Simulation summary

InSbSe2Te (R3m), +2% biaxial strain in the (0001) plane, other dimensions held by HSE06@PBE (remark: doubtful: the step to a band edge, which was taken from another method's bands, may not hold here) => computed band gap 0.46 eV
zinc germanium nitride (ZnGeN2) (#160), uniaxial strain ε = +2% along [0001] by PBE+D3 => V/N 12.1 Å^3/atom; vs experimental value: unstrained ZnGeN2 (Pna21): volume = 11.40 Å³/atom (diffraction)